Calculated properties

crystal	space group	system	theory	remark	result	experiment
tetragonal Nb₂ZrH₄	I4₁/a	-	DFT (PBE)	-	density 6.778 g cm⁻³; mean distance to the closest neighbouring atom 1.988 Å; a 5.746 Å; unit-cell edge length c 8.341 Å; mean bond length between the Nb site and its 4 nearest neighbours 1.982 Å	-
cubic ZnCo₂As	Fm3̄m	-	MACE-MPA-0 (machine-learned potential)	without LO-TO splitting	maximum zone-center phonon frequency (no LO-TO splitting) 208 1/cm	-
rhombohedral AlInZnO₄	R3m	-	DFT (PBE)	without LO-TO splitting	maximum zone-center phonon frequency (no LO-TO splitting) 654 1/cm	-
SnSi5C6	P3m1	-1.2% biaxial strain in the (0001) plane	MACE-MPA-0 (machine-learned potential)	-	volume 11 Å^3/atom	-
rhombohedral CrPdO₂	R3̄m	-	DFT (LDA)	not the ground state; doubtful	electronic DOS in a window of about ±0.2 eV centered on the Fermi energy 0.563 states/eV per atom; spin polarisation of the electronic states near the Fermi level 28.46 %	-
MoZr2C2N	P3m1	-	DFT (PBE)	doubtful: it includes the strain energy of another functional's geometry	E_f -0.9 eV atom⁻¹	-
tetragonal PbGeTi₂O₆	P4/mmm	at a pressure of 10 GPa	DFT (PBEsol)	-	volumetric strain -4.574 %	-
orthorhombic Sn₂S₃Se	Ima2	under biaxial strain of +2% in the (001) plane	DFT (LDA)	-	computed E_gap 0.5 eV	-
hexagonal HfSiC₂	P6₃mc	-	PET-OMAD-S (machine-learned potential)	-	Voigt–Reuss–Hill shear modulus 56.16 GPa; aggregate Young's modulus Y (VRH) 151.3 GPa; single-crystal elastic constant C11 270.6 GPa; single-crystal elastic constant C12 107.8 GPa; single-crystal elastic constant C13 103.0 GPa; single-crystal elastic constant C33 320.1 GPa	-
tetragonal ZrHfSi₂	P4/mmm	-	DFT (PBE)	-	θD^el 319.1 K	-
monoclinic VTa₂C₃	C2/c	+3.38% shear, axes [100] and [010]	DFT (LDA)	-	electronic DOS in a window of about ±0.4 eV centered on the Fermi energy 0.439 states/eV per atom	-
monoclinic Ge₄S₂SeTe	Pm	under biaxial strain of +2% in the (001) plane	rSCAN	-	hole effective mass (harmonic mean over directions) 0.793 m0	-
monoclinic SbFeO₂F₂	C2/c	under biaxial strain of +2% in the (100) plane	BLYP+U	-	largest atomic spin magnetic moment 4.384 μ_B	-
CdZnIn4O8	F-43m	-	DFT (PBEsol)	doubtful	hole effective mass (harmonic mean over directions) 2.721 m0	-
orthorhombic GaCsBrF₂	Imm2	-	PBEsol+D3(BJ)	doubtful	hole effective mass (harmonic mean over directions) 6.088 m0	-
rutile TiO₂	-	under biaxial strain of +0.75% in the (001) plane	WC	-	computed E_gap 1.8 eV	unstrained TiO2 (rutile, P42/mnm): band gap 3.0 eV (direct)
InGa2AlO6	Cm	-	PBE0@PBE	-	computed minimum direct band gap 4.555 eV	-
WN	F-43m	-	DFT (PBE)	-	density 12.92 g cm⁻³; mean distance to the closest neighbouring atom 2.021 Å; a 4.668 Å; minimum distance from W to any other atom 2.021 Å	WN (hexagonal, P-6m2): density 15940 kg/m³
orthorhombic AgMgP	Pnma	-	revPBE+D3	-	volume 18 Å^3/atom	-
cubic GaMg₃N	Pm3̄m	-	DFT (PBEsol)	without LO-TO splitting	maximum zone-center phonon frequency (no LO-TO splitting) 498 1/cm	-
orthorhombic PtHfSi	Pnma	uniaxial strain ε = -1.5% along [001]	DFT (PBEsol)	-	volume 16 Å^3/atom	unstrained PtHfSi (Pnma): volume 15.91 Å³/atom (diffraction)
cubic GaCdPtLi	F4̄3m	-	TPSS	-	volume 16 Å^3/atom	-
orthorhombic AlGaMn₆	Cmmm	-	PET-OMat-S (machine-learned potential)	without LO-TO splitting	maximum zone-center phonon frequency (no LO-TO splitting) 363 1/cm	-
TiSi2O6	C222	on the lattice of SnSi2O6	PBE0	-	computed E_gap 6.6 eV	-
orthorhombic TiWO₄	Cmmm	-	DFT (PBE)	-	a 6.682 Å; unit-cell parameter b 6.920 Å; unit-cell edge length c 2.872 Å; density 7.395 g cm⁻³; mean distance to the closest neighbouring atom 1.990 Å	-
tetragonal InScYN₃	I4mm	under biaxial strain of -2% in the (100) plane	DFT (PBE)	without LO-TO splitting	maximum zone-center phonon frequency (no LO-TO splitting) 592 1/cm	-
wurtzite SiGe	P6₃mc	under biaxial strain of +1.2% in the (112̄0) plane	GFN1-xTB (tight binding)	-	E_strained − E_unstrained 3.076 meV atom⁻¹; mean in-plane normal stress in the tension-positive convention 1.748 GPa	-
orthorhombic NiIrSi₂	Pmm2	-	DFT (r2SCAN)	-	E_f -0.5 eV atom⁻¹	-
rhombohedral Zr₂HfGe₂O₁₀	R3̄m	-	DFT (PBE)	-	CBM effective mass 0.65 m0	-
W2Ge3C5	I-4m2	-	DFT (r2SCAN)	-	volume 12 Å^3/atom	-
tetragonal AgCuCoTi	P4mm	-	r²SCAN+rVV10	doubtful	average electron speed at the Fermi level 2.330 10⁵ m/s	-
monoclinic Sn₂HgAu₉	C2	+3% biaxial strain in (001), no Poisson relaxation	DFT (r2SCAN)	-	mean distance to the closest neighbouring atom 2.888 Å; shortest Sn–neighbor distance in the first coordination shell 2.870 Å; distance from tin to the furthest atom in its first coordination sphere 3.467 Å	-